First-principles data

Formula; Space group; Case; measured; Method; Result
rhombohedral Sc6InN7; R-3m; -; -; GGA-PBE; "lattice constant a 3.220 Å; lattice constant c 54.93 Å; mass density 4.873 g/cm^3; average nearest-neighbor distance 2.265 Å; smallest first-neighbour distance of scandium 2.243 Å; longest Sc bond length in the first coordination shell 2.272 Å"
HfZr3O8; P-4m2; -0.75% biaxial strain in the (001) plane; -; GGA-PBE; "lattice constant a 3.589 Å; lattice constant c 10.58 Å; mass density 7.069 g/cm^3; average nearest-neighbor distance 2.069 Å; smallest first-neighbour distance of oxygen 2.065 Å; longest O bond length in the first coordination shell 2.071 Å"
rhombohedral NaLiNb2O6; R3; -2.4% biaxial strain in the (0001) plane; -; GGA-PBEsol; "lattice constant a 5.207 Å; lattice constant c 14.02 Å; mass density 4.716 g/cm^3; average nearest-neighbor distance 1.938 Å; smallest first-neighbour distance of niobium 1.874 Å; longest Nb bond length in the first coordination shell 2.105 Å"
Ti2InN; P63/mmc; -1.5% uniaxial strain along [0001]; "unstrained Ti2InN (P63/mmc): density = 6.54 g/cm³ (theoretical density from lattice parameters); unstrained Ti2InN (hexagonal, P63/mmc): a = 3.07, c = 13.97 Å"; LDA; "lattice constant a 3.050 Å; lattice constant c 13.53 Å; mass density 6.843 g/cm^3; average nearest-neighbor distance 2.271 Å; smallest first-neighbour distance of nitrogen 2.057 Å; longest N bond length in the first coordination shell 2.057 Å"
trigonal TiSnS4; P-3m1; -; -; PBE+D3(BJ); "lattice constant a 3.531 Å; lattice constant c 11.32 Å; mass density 4.005 g/cm^3; average nearest-neighbor distance 2.497 Å; smallest first-neighbour distance of titanium 2.450 Å; longest Ti bond length in the first coordination shell 2.450 Å"
rhombohedral Si2CSn; R3m; at 8 GPa; -; rev-vdW-DF2; "lattice constant a 3.018 Å; lattice constant c 23.55 Å; mass density 5.011 g/cm^3; average nearest-neighbor distance 2.066 Å; smallest first-neighbour distance of silicon 1.848 Å; longest Si bond length in the first coordination shell 1.894 Å"
TiMn2 Laves phase; -; -; a = 4.826, c = 7.924 Å (MgZn2 type (C14)); GGA-PBEsol; "lattice constant a 4.671 Å; lattice constant c 7.724 Å; mass density 7.179 g/cm^3; average nearest-neighbor distance 2.440 Å"
rhombohedral Pb3Ge2Te5; R-3m; -; -; GGA-PBEsol; "lattice constant a 4.383 Å; lattice constant c 54.44 Å; mass density 7.728 g/cm^3; average nearest-neighbor distance 3.072 Å; smallest first-neighbour distance of lead 3.194 Å; longest Pb bond length in the first coordination shell 3.210 Å"
orthorhombic Ge2ZrTiO6; Pmm2; -; -; r²SCAN; "lattice constant a 3.882 Å; lattice constant b 7.695 Å; lattice constant c 4.450 Å; mass density 4.751 g/cm^3; average nearest-neighbor distance 1.947 Å"
Hg2AsI; R3m; +1.6% biaxial strain in the (0001) plane; -; GGA-PBEsol; "lattice constant a 4.573 Å; lattice constant c 22.65 Å; mass density 7.323 g/cm^3; average nearest-neighbor distance 2.689 Å; smallest first-neighbour distance of arsenic 2.530 Å; longest As bond length in the first coordination shell 2.642 Å"
Rb2Na3FeO4; Ibam; -; -; PBE+U; "lattice constant a 5.607 Å; lattice constant b 10.99 Å; lattice constant c 12.19 Å"
trigonal MgZnO2; P3m1; +1.6% uniaxial strain along [0001]; -; GGA-PBE; "lattice constant a 3.284 Å; lattice constant c 5.291 Å; mass density 4.088 g/cm^3; average nearest-neighbor distance 1.999 Å; smallest first-neighbour distance of magnesium 1.986 Å; longest Mg bond length in the first coordination shell 2.010 Å"
KH2PO3S; Cm; -; a = 6.549, b = 6.317, c = 5.894 Å (293 K, X-ray diffraction, on the paper's own axes); GGA-PBEsol; "lattice constant a 6.490 Å; lattice constant b 6.254 Å; lattice constant c 5.907 Å; mass density 2.233 g/cm^3; average nearest-neighbor distance 1.503 Å; angle between the a and c axes of the conventional cell 109.3 degrees"
Rb2MoO4; C2/m; +3% uniaxial strain along [100]; unstrained Rb2MoO4 (C2/m): density = 3.85 g/cm³; GGA-PBE; "lattice constant a 13.39 Å; lattice constant b 6.324 Å; lattice constant c 8.000 Å; mass density 3.631 g/cm^3; average nearest-neighbor distance 2.097 Å; smallest first-neighbour distance of oxygen 1.783 Å"
beta-NiAl; -; -; a = 2.88 Å, density = 5.86 g/cm³; GGA-PBE; "lattice constant a 2.894 Å; mass density 5.872 g/cm^3; average nearest-neighbor distance 2.506 Å"
15R-ZnS; -; -3% biaxial strain in the (0001) plane; "unstrained ZnS (15R, R3m): a = 3.82, c = 46.8 Å (hexagonal axes); unstrained ZnS (β, hexagonal 6mm, P63mc): density = 4.1 g/cm³ (single crystal)"; GGA-PBE; "lattice constant a 3.733 Å; lattice constant c 48.08 Å; mass density 4.182 g/cm^3; average nearest-neighbor distance 2.321 Å; smallest first-neighbour distance of zinc 2.320 Å; longest Zn bond length in the first coordination shell 2.348 Å"
cubic AlSb; F-43m; +3% biaxial strain in the (111) plane; "unstrained AlSb (F-43m): density = 4.26 g/cm³ (300 K); unstrained AlSb (zincblende, F-43m): a = 6.136 Å (298 K)"; GGA-PBEsol; "lattice constant a 6.260 Å; mass density 4.033 g/cm^3; average nearest-neighbor distance 2.676 Å; smallest first-neighbour distance of antimony 2.676 Å; longest Sb bond length in the first coordination shell 2.723 Å; strain perpendicular to the (111) plane -1.618 %"
trigonal SnGeSi4; P3m1; -; -; r²SCAN; "lattice constant a 4.004 Å; lattice constant c 9.850 Å; mass density 3.687 g/cm^3; average nearest-neighbor distance 2.412 Å"
orthorhombic AlB3N4; Imm2; at 3 GPa; -; PBE+D3(BJ); "lattice constant a 2.630 Å; lattice constant b 11.91 Å; lattice constant c 4.695 Å; mass density 2.607 g/cm^3; average nearest-neighbor distance 1.495 Å; smallest first-neighbour distance of aluminum 1.656 Å"
orthorhombic In2Al3P5; Imm2; -1% biaxial strain in the (100) plane; -; GGA-PBEsol; "lattice constant a 4.005 Å; lattice constant b 19.72 Å; lattice constant c 5.564 Å; mass density 3.517 g/cm^3; average nearest-neighbor distance 2.381 Å; smallest first-neighbour distance of phosphorus 2.340 Å"
trigonal Nd2O2Se; P-3m1; +2% biaxial strain in the (0001) plane; unstrained Nd2O2Se (P-3m1): a = 3.975, c = 6.985 Å (diffraction); GGA-PBE; "lattice constant a 4.073 Å; lattice constant c 6.920 Å; mass density 6.673 g/cm^3; average nearest-neighbor distance 2.462 Å; smallest first-neighbour distance of oxygen 2.304 Å; longest O bond length in the first coordination shell 2.426 Å"
Ga2AlP3; P3m1; -1% uniaxial strain along [0001]; -; GGA-PBEsol; "lattice constant a 3.861 Å; lattice constant c 9.341 Å; mass density 3.572 g/cm^3; average nearest-neighbor distance 2.348 Å; smallest first-neighbour distance of aluminum 2.354 Å; longest Al bond length in the first coordination shell 2.358 Å"
tetragonal Li3CuO3; P4_2/mnm; +1.5% biaxial strain in the (001) plane; unstrained Li3CuO3 (Li3AuO3 type, P42/mnm): a = 8.71, c = 3.58 Å (powder, X-ray diffraction), density = 3.17 g/cm³ (powder); GGA-PBE; "lattice constant a 8.902 Å; lattice constant c 3.565 Å; mass density 3.112 g/cm^3; average nearest-neighbor distance 1.895 Å; smallest first-neighbour distance of copper 1.849 Å; longest Cu bond length in the first coordination shell 1.899 Å"
monoclinic ScBN2; Cm; +1.6% biaxial strain in the (100) plane; -; GGA-PBEsol; "lattice constant a 23.89 Å; lattice constant b 2.852 Å; lattice constant c 4.542 Å; mass density 3.602 g/cm^3; average nearest-neighbor distance 1.710 Å; smallest first-neighbour distance of nitrogen 1.415 Å"
Pb3Zn3Sb2WO14; P321; -; -; GGA-PBE; "lattice constant a 8.937 Å; lattice constant c 5.313 Å; mass density 6.638 g/cm^3; average nearest-neighbor distance 1.976 Å"
rhombohedral In2PSb; R3m; -2% biaxial strain in the (0001) plane; -; GGA-PBE; "lattice constant a 4.361 Å; lattice constant c 22.16 Å; mass density 5.220 g/cm^3; average nearest-neighbor distance 2.640 Å; smallest first-neighbour distance of antimony 2.772 Å; longest Sb bond length in the first coordination shell 2.862 Å"
trigonal NaLiS2; P3m1; -; -; GGA-PBE; "lattice constant a 4.227 Å; lattice constant c 20.54 Å; mass density 1.966 g/cm^3; average nearest-neighbor distance 2.456 Å"
AlBNP; P3m1; -; -; rev-vdW-DF2; "lattice constant a 3.058 Å; lattice constant c 12.10 Å; mass density 2.806 g/cm^3; average nearest-neighbor distance 1.914 Å"
monoclinic InGa2AlO6; Cm; -; -; GGA-PBEsol; "lattice constant a 12.22 Å; lattice constant b 3.093 Å; lattice constant c 6.057 Å; mass density 5.645 g/cm^3; average nearest-neighbor distance 1.881 Å; angle between the a and c axes of the conventional cell 104.2 degrees"
monoclinic GeSn3Si2N8; C2; -0.75% biaxial strain in the (001) plane; -; GGA-PBEsol; "lattice constant a 9.687 Å; lattice constant b 7.085 Å; lattice constant c 6.786 Å; mass density 5.822 g/cm^3; average nearest-neighbor distance 1.812 Å; smallest first-neighbour distance of tin 2.011 Å"
tetragonal PbTi2SnS6; P4/mmm; -; -; GGA-PBEsol; "lattice constant a 4.692 Å; lattice constant c 9.391 Å; mass density 4.932 g/cm^3; average nearest-neighbor distance 2.537 Å"
tetragonal Dy2O2Te; I4/mmm; +1.5% biaxial strain in the (001) plane; unstrained Dy2O2Te (I4/mmm): a = 3.923, c = 12.403 Å (X-ray diffraction); GGA-PBE; "lattice constant a 4.011 Å; lattice constant c 12.56 Å; mass density 7.965 g/cm^3; average nearest-neighbor distance 2.518 Å; smallest first-neighbour distance of oxygen 2.268 Å; longest O bond length in the first coordination shell 2.268 Å"